Calculated properties

Calculations on Al3 As1 In2 P4 (R3m) (+1.6% biaxial strain in the (0001) plane) with MACE-MPA-0 (machine-learned potential) yield a volume per atom of 23.9 A^3/atom. With MS-PBEl, we obtain for Ag5 Sr1 (F-43m) a volume per atom of 21.0 A^3/atom. In experiments on Ag5 Sr1 (P6/mmm), the volume is 21.29 Å³/atom (diffraction). Calculations on RuCo3Al4 (P4/mmm) with DFT (PBEsol) yield an elastic constant C33 of 346.6 GPa, an elastic constant C44 of 141.6 GPa, a Poisson's ratio (Hill) of 0.239, a polycrystalline P-wave velocity of 7.341 km s⁻¹, a transverse acoustic velocity vT in polycrystalline form of 4.301 km s⁻¹ and a Debye temperature (elastic) of 624.0 K. Calculations on PtCuZn4 (C2/m) with DFT (PBEsol) yield an average DOS within approximately ±0.2 eV of the Fermi level of 0.300 states/eV per atom. With PET-OMat-S (machine-learned potential), we obtain for Ti2Pt2In (P4/mbm) (remark: without LO-TO splitting) a highest phonon wavenumber at q = 0 (without LO–TO splitting) of 270 cm⁻¹. Calculations on Mn1 Ni2 Pt1 (P4/mmm) with DFT (PBEsol) yield a volume per atom of 12.1 A^3/atom. Calculations on Bi2 O5 S1 (P1) (at 5 GPa) with rMS-RPBEl yield a hole effective mass (harmonic mean over directions) of 1.313 m0. Calculations on Na1 O5 P1 Zr1 (C2/c) (+3.6% biaxial strain in the (001) plane) with DD-r²SCANH (remark: doubtful) yield a k (193 nm) of 0.000. With r2SCAN meta-GGA, we obtain for Rb2Si3Te5 (C2/m) an average Si-site bond length (first coordination sphere) of 2.770 Å. With r2SCAN meta-GGA, we obtain for Al4 Co1 Cu1 Ti2 (R-3m) (+1% biaxial strain in the (11-20) plane) an average DOS within approximately ±0.2 eV of the Fermi level of 0.754 states/eV per atom, an E(ε) − E(0) of 1.030 meV atom⁻¹ and a ⟨σ∥⟩ (tension positive) of 1.278 GPa. Calculations on In4 Ni2 Pd1 (R-3m) with DFT (PBEsol) yield an average DOS within approximately ±0.2 eV of the Fermi level of 0.529 states/eV per atom, a Hill shear modulus of 20.52 GPa, a VRH-averaged elastic modulus E of 57.55 GPa, an elastic constant C11 of 110.1 GPa, an elastic constant C12 of 91.11 GPa and an elastic constant C13 of 90.93 GPa. Calculations on Au1 Cs3 Ge4 (Pmmn) (-1.2% biaxial strain in the (001) plane) with DFT (PBEsol) yield a volume per atom of 34.4 A^3/atom. Measurements on unstrained Au1 Cs3 Ge4 (Pmmn) find a volume of 35.69 Å³/atom (diffraction). Calculations on MgCd6ZnS8 (P-42m) (at 1 GPa) with WC yield a calculated energy gap of 1.31 eV. Calculations on Cl4 K2 Pb1 (C2/m) (+1.6% biaxial strain in the (001) plane, other dimensions held) with PET-OMAD-S (machine-learned potential) yield an E(ε) − E(0) of 1.712 meV atom⁻¹ and a ⟨σ∥⟩ (tension positive) of 0.544 GPa. With rSCAN, we obtain for O4 Sr2 Ta1 (I4/mmm) (remark: doubtful: it includes the strain energy of another functional's geometry) a ΔHf of -3.06 eV/atom. With vdW-DF2, we obtain for gamma′-Ni3Al (-1.6% uniaxial strain along [111]) a volume per atom of 12.0 A^3/atom. Calculations on Cd1 Cu2 S2 Se2 Sn1 (P1) (P1 order with 50% unlike pairs) with PET-MAD-S 1.6 (machine-learned potential) yield a Hill shear modulus of 22.38 GPa, a VRH-averaged elastic modulus E of 59.92 GPa, a highest Γ-point phonon frequency of the simulation cell of 304.7 cm⁻¹, a ΔE relative to the C2 configuration of 16.35 meV atom⁻¹, a Poisson's ratio (Hill) of 0.339 and a polycrystalline P-wave velocity of 4.166 km s⁻¹. With DFT (PBEsol), we obtain for Cr1 N1 Nb1 (P4/nmm) (-0.5% uniaxial strain along [110]) an average DOS within approximately ±0.2 eV of the Fermi level of 0.373 states/eV per atom, an E(ε) − E(0) of 0.606 meV atom⁻¹ and a uniaxial stress (tension positive) of -3.415 GPa. With DFT (PBEsol), we obtain for As1 Cu3 S3 Se1 (Cm) (-1.5% biaxial strain in the (010) plane) a volume per atom of 18.4 A^3/atom. With MACE-MPA-0 (machine-learned potential), we obtain for Ca2 Nb1 O6 Ru1 (C2/m) a bulk modulus B of 167 GPa. With GFN1-xTB (tight binding), we obtain for Al1 As3 Ga2 (I-4m2) (+2.4% biaxial strain in the (001) plane) a lowest Γ-point phonon frequency excluding acoustic modes (imaginary reported as negative) of 61.83 cm⁻¹. With DFT (PBEsol), we obtain for Co2 Mg1 Sn1 (P4/mmm) a volume per atom of 13.7 A^3/atom. With DFT (PBEsol), we obtain for Sr3PbTi2O9 (P-3m1) (on the lattice of Sr3PbSn2O9) a strong-absorption onset (α = 10 μm⁻¹) of 2.564 eV, a reflectivity R(λ = 589 nm) of 23.45 %, a refractive index at 589 nm of 2.878, a k (589 nm) of 0.010, a refractive index at 193 nm of 1.799 and a k (193 nm) of 1.203. Calculations on Ag1 Al2 S4 (P-42m) with rMS-RPBEl yield a volume per atom of 22.8 A^3/atom.